Mg2CdTeSe2 in Pmn21; r2SCAN+rVV10; cell volume per atom: 28.8 Å3/atom
YSc3O6 in Ia-3; HSE06 hybrid DFT; cell volume per atom: 12.6 Å3/atom
ScRhV2O8 in C2/m; r2SCAN+U; cell volume per atom: 12.4 Å3/atom
Ni29Ir2O32 in R-3m; r2SCAN+U; cell volume per atom: 9.4 Å3/atom
Pt2Ga3 in R-3m; r2SCAN+rVV10; cell volume per atom: 15.2 Å3/atom [measured: Pt2Ga3 (P-3m1): volume = 15.95 Å³/atom (diffraction)]
Co2TaN3 in Cmc21; r2SCAN meta-GGA; cell volume per atom: 12.0 Å3/atom
Be2Al6O11 in C2/c; r2SCAN meta-GGA; cell volume per atom: 8.3 Å3/atom
La6Nd4Ir23 in C2/m; r2SCAN meta-GGA; cell volume per atom: 18.8 Å3/atom
Cu3AsS4 in Pmn21; HSE06 hybrid DFT; cell volume per atom: 18.5 Å3/atom [measured: volume = 18.37 Å³/atom (diffraction)]
CuCrTi2S6 in P312; r2SCAN meta-GGA; cell volume per atom: 17.7 Å3/atom
SrAgAsO4 in Cmcm; r2SCANh; cell volume per atom: 15.1 Å3/atom
ordered Zr3Si2Se0.25S0.75 in P-1; r2SCAN meta-GGA; cell volume per atom: 17.9 Å3/atom
Li3AlTe3 in Cmc21; r2SCAN+rVV10; cell volume per atom: 26.8 Å3/atom
Cs3K(SO4)Te in Pmn21; HSE06 hybrid DFT; cell volume per atom: 29.5 Å3/atom
PrRuGe2 in Cmcm; r2SCAN meta-GGA; cell volume per atom: 20.4 Å3/atom
CuAlTe2 in I-42d; r2SCAN meta-GGA; cell volume per atom: 27.4 Å3/atom
ZB InAs; r2SCAN+rVV10; cell volume per atom: 28.1 Å3/atom [measured: volume = 27.79 Å³/atom (diffraction)]
ordered TaTe0.25S1.75 in P63mc; r2SCAN+rVV10; cell volume per atom: 20.8 Å3/atom
Ta3VAsP3 in Pmm2; DFT (PBEsol); cell volume per atom: 15.2 Å3/atom
LiSb3O8 in Immm; HSE06 hybrid DFT; cell volume per atom: 11.1 Å3/atom [measured: LiSb3O8 (P21/c): volume = 11.20 Å³/atom (diffraction)]
Ho5Tm3Ir2Ga2 in F-43m; r2SCAN meta-GGA; cell volume per atom: 24.3 Å3/atom
monoclinic NbTe2; r2SCAN+rVV10; cell volume per atom: 26.6 Å3/atom [measured: volume = 26.20 Å³/atom (diffraction)]
Mg2VRh4Al in Fd-3m; DFT (PBEsol); cell volume per atom: 13.7 Å3/atom
ScMgV2Al3 in P-6m2; r2SCAN meta-GGA; cell volume per atom: 17.1 Å3/atom